DFT results

ScTlGeBr6 (P312) | LDA (remark: doubtful) | hole conductivity effective mass (directional harmonic mean) 5.852 mₑ
Cd2Si2PAs3 (C2) | rSCAN | hole conductivity effective mass (directional harmonic mean) 0.191 mₑ
La2Si2O7 (C2/m) | r²SCAN+D4 (remark: doubtful) | hole conductivity effective mass (directional harmonic mean) 2.308 mₑ
CsRbK2Ca4Sb4 (I4mm) | AK13 (remark: doubtful) | hole conductivity effective mass (directional harmonic mean) 4.908 mₑ
Ga4Se3S (C2/m), sheet, 3 layers | LDA | hole conductivity effective mass (directional harmonic mean) 2.776 mₑ
Te2Se (R3m) | LDA (remark: doubtful: the gap is so narrow that the bands may be inverted) | hole conductivity effective mass (directional harmonic mean) 0.227 mₑ
SbTeBr (P3m1), ultrathin sheet, 1 layer | rVV10 | hole conductivity effective mass (directional harmonic mean) 0.831 mₑ
Hf3TiS5Se3 (Cm) | r²SCAN+D3(BJ) | hole conductivity effective mass (directional harmonic mean) 0.380 mₑ
SrAgO2 (C2/m) | PBEsol | hole conductivity effective mass (directional harmonic mean) 0.731 mₑ | Hill shear modulus 34.28 GPa | VRH Young's modulus 91.42 GPa | ν_H 0.334 | longitudinal wave speed c_L in a polycrystal 4.697 km/s | aggregate shear-wave velocity V_S 2.347 km/s
RbTlIn2I2Cl2 (P2/m) | HSE06 (remark: doubtful) | hole conductivity effective mass (directional harmonic mean) 0.407 mₑ
Al2SnTe (I-42d) | BEEF-vdW | hole conductivity effective mass (directional harmonic mean) 0.211 mₑ | Hill shear modulus 22.62 GPa | VRH Young's modulus 56.95 GPa | C11 59.74 GPa | C12 30.17 GPa | C13 28.15 GPa
rhombohedral BaTiO3 (R3m) | PBEsol (remark: doubtful) | hole conductivity effective mass (directional harmonic mean) 1.532 mₑ
Cu4Zr2TeS5 (Cm) | r2SCAN (remark: doubtful: the gap is so narrow that the bands may be inverted) | hole conductivity effective mass (directional harmonic mean) 0.320 mₑ
TlAsS2 (P-1) | GLLB-SC | hole conductivity effective mass (directional harmonic mean) 0.599 mₑ
CaZnO2 (Pmmn) | WC (remark: doubtful) | hole conductivity effective mass (directional harmonic mean) 0.863 mₑ
CsKCdPbO4 (P2/m) | PBEsol | hole conductivity effective mass (directional harmonic mean) 1.095 mₑ | Hill shear modulus 31.40 GPa | VRH Young's modulus 83.03 GPa | highest Γ-point phonon frequency of the simulation cell 449.1 1/cm | ΔH_mix relative to K2CdPbO4 (P2/m) and Cs2CdPbO4 (P2/m) 40.32 meV/atom | ν_H 0.322
Cs4CuAgNb2S8 (F222) | r2SCAN | hole conductivity effective mass (directional harmonic mean) 2.670 mₑ | ΔH_mix relative to Cs2AgNbS4 (Fddd) and Cs2CuNbS4 (Fddd) 6.268 meV/atom
InGa2AlS6 (C2/c) | LDA (remark: doubtful) | hole conductivity effective mass (directional harmonic mean) 0.401 mₑ
cubic CsPbBr3 (Pm-3m) | PBEsol | hole conductivity effective mass (directional harmonic mean) 0.135 mₑ; vs measured: CsPbBr3 (Pnma): hole mass = 0.24 m_e (single crystal, angle-resolved photoelectron spectroscopy)
Hg2ZnCd3S2Se4 (P1) | r2SCAN | hole conductivity effective mass (directional harmonic mean) 0.199 mₑ | Hill shear modulus 17.04 GPa | VRH Young's modulus 46.40 GPa | ΔH_mix relative to HgZn2SSe2 (Cm) and HgCd2SSe2 (Cm) 2.687 meV/atom | ν_H 0.361 | longitudinal wave speed c_L in a polycrystal 3.580 km/s
SnGeO3 (P2_1/c), ultrathin sheet, 1 layer | rVV10 | hole conductivity effective mass (directional harmonic mean) 1.126 mₑ
GeN3Br (P2_1/m) | PBEsol | hole conductivity effective mass (directional harmonic mean) 1.484 mₑ | Hill shear modulus 8.22 GPa | VRH Young's modulus 19.95 GPa | highest Γ-point phonon frequency of the simulation cell 2230 1/cm | ν_H 0.213 | longitudinal wave speed c_L in a polycrystal 2.493 km/s
ZnMoO4 (C2/c) | vdW-DF2 | hole conductivity effective mass (directional harmonic mean) 1.499 mₑ
BaPb2Sc4O9 (R-3m) | r2SCAN | hole conductivity effective mass (directional harmonic mean) 1.673 mₑ